DFT results

When ScNi2TaO6 (R3) is calculated with AM05+SOC, the largest single-site spin moment (m_max) is 1.381 μB and the maximum absolute local orbital moment is 0.156 μB.
Experimentally, unstrained AlRhU (P-62m) has a band gap of 0 eV (a metal, no gap). When AlRhU (P-62m) (ε_[0001] = +1.5%, uniaxial) is calculated with HSE, the calculated bandgap is 0.00 eV.